- samarium disulfide (#12), temperature: 300: Boltzmann equation in PET-OMat, on a structure that the potential relaxed and DFT didn't ratio of coherences' conductivity κ$_{C}$ to total lattice thermal conductivity at 300 K (Boltzmann equation, machine-learned force field) 1.76 %, 4ph share of the total scattering rate of heat-carrying phonons at 300 K (phonon BTE with an ML potential) 4.9 %, MLIP-BTE mean free path Λ$_{50}$ at 50% thermal conductivity accumulation at 300 K 36.8 nm, a-axis lattice thermal conductivity at 300 K (BTE, machine-learned potential) 6.76 W/(m K), lattice thermal conductivity along the b axis at 300 K from the Boltzmann transport equation with a machine-learning potential 5.19 W/(m K), c-axis lattice thermal conductivity at 300 K from the Boltzmann transport equation with a machine-learned potential 5.22 W/(m K)
- CsMoOBr$_{2}$F$_{3}$ (#12), (110) facet: r2SCAN+rVV10 surface energy 0.17 J/m^2
- magnesium iron oxide Mg$_{4}$FeO$_{5}$ (#87): r2SCAN+U formation energy from the elements -2.72 eV atom⁻¹
- Fe-Pd compound Fe$_{2}$Pd (#139): r²SCAN formation energy from the elements -0.04 eV atom⁻¹
- calcium metagermanate perovskite (#62), carriers: electrons: full matrix elements in PBEsol, on HSE06's bands electron mobility μ$_{e}$ (full matrix elements) 140 cm²/(V s)
- Rb$_{3}$KBa$_{4}$Ti$_{4}$Nb$_{4}$O$_{24}$ (#8): r2SCAN, for one domain at 0 K magnitude of d$_{33}$ along [001] 0.4 pC/N
- α-AgGaO2 (R-3m): r2SCAN+rVV10 volume per atom 11.8 Å3/atom; vs experimental value: AgGaO2 (Pna21): volume 13.59 Å³/atom (293 K, diffraction)
- CdZnSbAs (#19), temperature: 300: Boltzmann equation in r2SCAN BTE-calculated mean phonon thermal conductivity κ$_{ph}$ at 300 K using the r²SCAN functional 1.62 W/(m K), lowest directional κ$_{L}$ at 300 K (r2SCAN, phonon BTE) 1.41 W/(m K), ratio of maximum to minimum directional lattice thermal conductivity at 300 K from the Boltzmann transport equation with the r2SCAN functional 1.29, average relative linewidth ⟨Γ/ω⟩ at 300 K from the r2SCAN phonon Boltzmann equation 4.40 %, off-diagonal fraction κ$_{OD}$/κ$_{L}$ at 300 K (BTE, r2SCAN) 9.02 %
- triclinic ThAlGa3BaN6 (No. 1): GGA-PBEsol mass per unit volume 6.86 g cm⁻³
- silver metasilicate (#36): r²SCAN formation energy from the elements -1.55 eV atom⁻¹
- tantalum beryllium boride TaBeB (#109): G₀W₀@r2SCAN (remark: a lower bound) τ$_{h}$ at 2 eV (G₀W₀) 32.9 fs, inelastic mean free path (IMFP) of 2 eV holes from G₀W₀ 15.3 nm
- hafnium tin sulfide HfSn$_{2}$S$_{4}$ (#62), (100) facet: r2SCAN+rVV10 surface energy 0.28 J/m^2
- copper(I) dicyanamide (#63): r2SCAN+rVV10 mass per unit volume 2.83 g cm⁻³, ΔE vs. competing phases 346 meV per atom, cohesive energy per atom 5.33 eV atom⁻¹
- Ge$_{2}$Si (#96): HSEsol computed electronic band gap 1.42 eV
- Tl4BaS7 (Pmn21): r2SCAN+rVV10 mass per unit volume 6.06 g cm⁻³, ΔE vs. competing phases 83 meV per atom, cohesive energy per atom 3.34 eV atom⁻¹
- hafnium niobium carbide Hf$_{2}$Nb$_{2}$C$_{3}$ (#12): Ziman's formula (on r2SCAN's electron-phonon coupling, with PBEsol's spin-orbit correction) temperature coefficient of the phonon-limited resistivity at 300 K (r2SCAN, with any spin-orbit correction) 0.448 % per K